{"formula": "GeCrTe3", "sg": "R-3", "case": "2D sheet, layer count 2", "xc": "PBE+D3(BJ)", "ionization potential [eV]": 4.88}
{"formula": "beta-GaS", "case": "2D sheet, layer count 4", "xc": "DFT (r2SCAN)", "ionization potential [eV]": 6.00, "measured": "GaS (P63/mmc): ionisation energy 6.5 eV (ultraviolet photoemission in ultrahigh vacuum)"}
{"formula": "hexagonal ZnSe", "case": "(10-10) surface plane, slab thickness = 3.4 Å", "xc": "DFT-PBEsol", "ionization potential [eV]": 5.72, "measured": "ZnSe (phase not stated): ionisation energy 6.82 eV (photothreshold)"}
{"formula": "alpha-GeSe", "case": "2D sheet, 1L", "xc": "rev-vdW-DF2", "ionization potential [eV]": 4.67, "measured": "GeSe (orthorhombic (GeS-type, Pnma)): ionisation energy 5.47 eV (photoemission)"}
{"formula": "Ge2N2O", "case": "(110) slab, approximately 9 Å thick", "xc": "HSEsol", "ionization potential [eV]": 7.76}
{"formula": "BNbO4", "sg": "I41/amd", "case": "(110) surface plane, slab thickness = 8.9 Å", "xc": "PBE0@PBE", "ionization potential [eV]": 9.49}
{"formula": "3C-SiC", "case": "(110) surface plane, H-passivated thin film, t = 6.1 Å", "xc": "DFT (LDA)", "ionization potential [eV]": 5.32}
{"formula": "WS2", "case": "2D sheet", "xc": "DFT-PBEsol", "ionization potential [eV]": 5.73}
{"formula": "ZrHf2S4Te2", "case": "neutral Te-on-Hf antisite (Te_Hf) in a sheet, supercell of 36 atoms", "xc": "HSE06@PBE", "ionization potential [eV]": 6.05}
{"formula": "ZnMgPI", "sg": "P3m1", "case": "(11-20) surface plane, slab thickness = 6.4 Å", "xc": "optB88-vdW", "ionization potential [eV]": 5.25}
{"formula": "InGaO3", "sg": "R-3", "case": "(10-11) surface plane, slab thickness = 8.6 Å", "xc": "HSE06@PBE", "ionization potential [eV]": 7.79}
{"formula": "CSi2", "sg": "Imm2", "case": "(100) surface, 6.4 Å film", "xc": "DFT-PBE", "ionization potential [eV]": 5.18}
{"formula": "InCuSe2", "sg": "R3m", "case": "(11-20) surface plane, slab thickness = 6.2 Å", "xc": "DFT-PBE", "ionization potential [eV]": 4.92, "measured": "InCuSe2 (I-42d): ionisation energy 5.65 eV (single crystal, (011) face, photoelectron spectroscopy)"}
{"formula": "SnOS", "sg": "P213", "case": "(001) surface plane, slab thickness = 8.6 Å", "xc": "DFT-PBEsol", "ionization potential [eV]": 6.01}
{"formula": "BiCsF6", "case": "(11-20) slab, approximately 8 Å thick", "xc": "HSE06@PBE", "ionization potential [eV]": 11.55}
{"formula": "AlGaN2", "sg": "P4/mmm", "case": "(110) surface plane, slab thickness = 10.4 Å", "xc": "DFT-PBE", "ionization potential [eV]": 4.30}
{"formula": "BiSb3Se4Te2", "case": "sheet", "xc": "DFT-PBE", "ionization potential [eV]": 5.51}
{"formula": "Bi2Te3", "sg": "R-3m", "case": "2D sheet, layer count 3", "xc": "optB86b-vdW", "ionization potential [eV]": 5.06, "measured": "Bi2Te3 (R-3m): ionisation energy 5.3 eV (photoemission threshold)"}
{"formula": "InI", "case": "(010) slab, ≈12 Å thick, In → Tl substitution at the outermost In sites", "xc": "HSE06@PBE", "ionization potential [eV]": 4.39}
{"formula": "GeSiC2", "sg": "I-42d", "case": "(110) surface plane, H-passivated thin film, t = 11.1 Å", "xc": "HSE06@PBE", "ionization potential [eV]": 5.37}
{"formula": "W2S3Se", "sg": "Pm", "case": "2D sheet, layer count 2", "xc": "PBE+D3(BJ)", "remark": "doubtful", "ionization potential [eV]": 4.76}
{"formula": "GeSiN2O", "sg": "Cc", "case": "(010) surface plane, slab thickness = 5.6 Å", "xc": "DFT (LDA)", "ionization potential [eV]": 6.46}
{"formula": "wurtzite AlN", "sg": "P63mc", "case": "(10-10) surface plane, slab thickness = 10.8 Å", "xc": "PBE+D3(BJ)", "ionization potential [eV]": 5.65, "measured": "AlN (P63mc): ionisation energy 9.5 eV (air-exposed epitaxial film, unchanged after sputter and anneal, synchrotron ARUPS)"}
{"formula": "CuPt-ordered In2PAs", "case": "(11-20) surface plane, slab thickness = 6.3 Å", "xc": "DFT-PBE", "ionization potential [eV]": 4.97}
{"formula": "wolframite InTaO4", "sg": "P2/c", "case": "(010) surface, 17.4 Å film", "xc": "DFT (LDA)", "ionization potential [eV]": 7.36}
{"formula": "BAlN2", "sg": "Pmn21", "case": "(010) surface plane, slab thickness = 20.2 Å", "xc": "DFT (r2SCAN)", "ionization potential [eV]": 4.80}
{"formula": "SnSiO4", "sg": "P-421m", "case": "(100) surface plane, slab thickness = 4.5 Å", "xc": "LAK", "ionization potential [eV]": 8.40}
{"formula": "HgGeSe2", "sg": "Pmn21", "case": "(100) surface plane, slab thickness = 7.8 Å", "xc": "DFT-PBEsol", "ionization potential [eV]": 5.44}
{"formula": "HfSSe", "sg": "P-3m1", "case": "sheet, 1 layer", "xc": "DFT-PBE", "remark": "doubtful", "ionization potential [eV]": 5.96}
{"formula": "Cd2PI", "sg": "P3m1", "case": "(11-20) surface plane, slab thickness = 10.9 Å", "xc": "HSE06@PBE", "ionization potential [eV]": 5.44}
{"formula": "MgZnO2", "sg": "I41/amd", "case": "(001) surface, 10.6 Å film", "xc": "DFT-PBE", "ionization potential [eV]": 4.46}
{"formula": "CsI", "sg": "Fm-3m", "case": "(001) surface plane, slab thickness = 7.6 Å", "xc": "DFT (LDA)", "ionization potential [eV]": 5.38, "measured": "CsI (Pm-3m): ionisation energy 6.4 eV (photoemission threshold)"}